{"compound": "Dy-Tl compound Dy5Tl3", "space_group": "P63/mcm", "method": "DFT (PBE)", "ρ_calc [g/cc]": 10.09, "energy relative to competing phases [meV per atom]": 13, "DOS at the Fermi level [per eV per atom]": 1.30}
{"compound": "Rb2MnTe2 (rubidium manganese telluride)", "space_group": "Ibam", "experiment": "volume = 39.08 Å³/atom (diffraction)", "method": "DFT (PBE)", "V/N [Å³ per atom]": 40}
{"compound": "LiBaP (lithium barium phosphide)", "space_group": "P-6m2", "method": "DFT (PBE)", "total magnetic moment per atom [μ_B/atom]": 0.0}
{"compound": "CaYB8 (calcium yttrium boride)", "space_group": "Cmmm", "method": "DFT (PBE)", "total magnetic moment per atom [μ_B/atom]": 0.0}
{"compound": "P", "space_group": "Pm-3m", "experiment": "P (Cmce): volume = 19.03 Å³/atom (293 K, diffraction)", "method": "optB86b-vdW", "V/N [Å³ per atom]": 15}
{"compound": "cubic double perovskite Pb2MgWO6", "method": "G₀W₀@r²SCAN (with r²SCAN's spin-orbit coupling added)", "calculated difference between the direct and fundamental band gaps (G0W0+SOC) [eV]": 0.00}
{"compound": "LiMnTiBr6 (lithium manganese titanium bromide)", "space_group": "P312", "system": "double counting: following, kelvin: 600", "method": "PBEsol+DMFT at 600 K, paramagnetic", "E_g (DMFT, paramagnetic) [eV]": 0.6, "largest long-lived local moment along one axis in paramagnetic DMFT [Bohr magnetons]": 4.9, "max. local √⟨m_z²⟩ (DMFT) [Bohr magnetons]": 4.87}
{"compound": "MgZrFeSn", "space_group": "F-43m", "method": "r2SCAN meta-GGA", "ΔH_f [eV per atom]": 0.0}
{"compound": "RbCoO2", "space_group": "Pna21", "experiment": "RbCoO2 (orthorhombic, Pbca): density = 4.46 g/cm³ (powder, directly measured, not X-ray density)", "method": "r²SCAN+U", "ρ_calc [g/cc]": 4.43}
{"compound": "VMoCo2B6 (vanadium molybdenum cobalt boride)", "space_group": "Amm2", "method": "DFT (PBE)", "ρ_calc [g/cc]": 6.73, "energy relative to competing phases [meV per atom]": 30, "cohesive energy E_c [eV per atom]": 6.42, "DOS at the Fermi level [per eV per atom]": 0.36}
{"compound": "La3NbSb5 (lanthanum niobium antimonide)", "space_group": "P-62m", "system": "without spin polarization", "method": "r²SCAN+rVV10", "ρ_calc [g/cc]": 7.46, "cohesive energy E_c [eV per atom]": 4.80, "DOS at the Fermi level [per eV per atom]": 0.371}
{"compound": "Ba2HgSn", "space_group": "Fm-3m", "method": "DFT (PBE)", "ρ_calc [g/cc]": 6.47, "cohesive energy E_c [eV per atom]": 2.43}
{"compound": "LuSbTe", "space_group": "P4/nmm", "system": "no spin", "method": "r2SCAN meta-GGA", "V/N [Å³ per atom]": 27}
{"compound": "cubic Na3SbSe4", "method": "HSE06 hybrid DFT", "total magnetic moment per atom [μ_B/atom]": 0.0}
{"compound": "Tl2BiSbTe4", "space_group": "R-3m", "method": "rev-vdW-DF2", "ΔH_f [eV per atom]": -0.2}
{"compound": "NaY(CO3)2", "space_group": "P2", "method": "r2SCAN meta-GGA", "total magnetic moment per atom [μ_B/atom]": 0.0}
{"compound": "Ca-Ni-Al compound CaNi2Al2", "space_group": "I4/mmm", "method": "r2SCAN meta-GGA", "ΔH_f [eV per atom]": -0.4}
{"compound": "double perovskite Sr2CrRuO6", "space_group": "Fm-3m", "method": "r2SCAN meta-GGA", "calculated minimum vertical gap between the valence and conduction bands [eV]": 0.90}
{"compound": "Lu2NbO5(OH)", "space_group": "P2", "system": "no spin", "method": "r2SCAN meta-GGA", "ΔH_f [eV per atom]": -3.2}
{"compound": "Li3AlHfO5 (lithium aluminum hafnium oxide)", "space_group": "Cm", "method": "HSE06 hybrid DFT", "calculated E_gap [eV]": 5.3}
{"compound": "Ni9O8F2", "space_group": "R-3m", "method": "r²SCAN+U", "max. atomic moment [Bohr magnetons]": 1.69, "spontaneous magnetization [T]": 0.00}
{"compound": "antimonselite (Sb2Se3)", "experiment": "smallest direct gap = 1.17 eV (orthorhombic, 298 K)", "method": "r²SCAN+rVV10", "calculated minimum vertical gap between the valence and conduction bands [eV]": 1.14}
{"compound": "CuV2O4 (copper vanadium oxide)", "space_group": "Fd-3m", "method": "r2SCAN meta-GGA", "ΔH_f [eV per atom]": -2.2}
{"compound": "Ca3N2 (calcium nitride)", "space_group": "F-43m", "experiment": "Ca3N2 (α, anti-bixbyite, Ia-3): band gap = 1.55 eV", "method": "r2SCAN meta-GGA", "calculated minimum vertical gap between the valence and conduction bands [eV]": 1.09}
{"compound": "Sc2Ti2B5C", "space_group": "Cmcm", "method": "the learned potential PET-MAD, at its own relaxed structure and not DFT's", "MLIP-relaxed volume [Å³ per atom]": 10.40, "ML-potential energy of formation for structures optimised with the same potential [eV per atom]": -0.913, "machine-learned force field energy above the hull of competing phases at MLFF-optimised geometries [meV per atom]": 72}
{"compound": "K2NaGaAs2 (potassium sodium gallium arsenide)", "space_group": "Ibam", "experiment": "volume = 27.31 Å³/atom (diffraction)", "method": "DFT (PBE)", "V/N [Å³ per atom]": 28}
{"compound": "MnPd2F6 (manganese palladium fluoride)", "space_group": "P312", "method": "r²SCAN+U", "max. atomic moment [Bohr magnetons]": 4.21, "spontaneous magnetization [T]": 0.00, "energy of the lowest non-ferromagnetic order relative to the ferromagnetic state [meV per magnetic atom]": -76}
{"compound": "La3Sn5", "space_group": "Cmcm", "method": "DFT (PBE)", "ρ_calc [g/cc]": 7.11, "energy relative to competing phases [meV per atom]": -1, "cohesive energy E_c [eV per atom]": 4.30, "DOS at the Fermi level [per eV per atom]": 0.78}
{"compound": "KBOS", "space_group": "Cmc21", "method": "DFT (PBE)", "total magnetic moment per atom [μ_B/atom]": 0.0}
{"compound": "PbBiO2Br", "space_group": "I4mm", "method": "r²SCAN+rVV10", "ρ_calc [g/cc]": 8.69, "energy relative to competing phases [meV per atom]": 12, "cohesive energy E_c [eV per atom]": 3.94}
{"compound": "CsC2N3", "space_group": "Imm2", "method": "HSE06 hybrid DFT", "calculated E_gap [eV]": 5.5}
{"compound": "ZnHfN2 (zinc hafnium nitride)", "space_group": "P3m1", "method": "DFT (PBE)", "ΔH_f [eV per atom]": -0.9}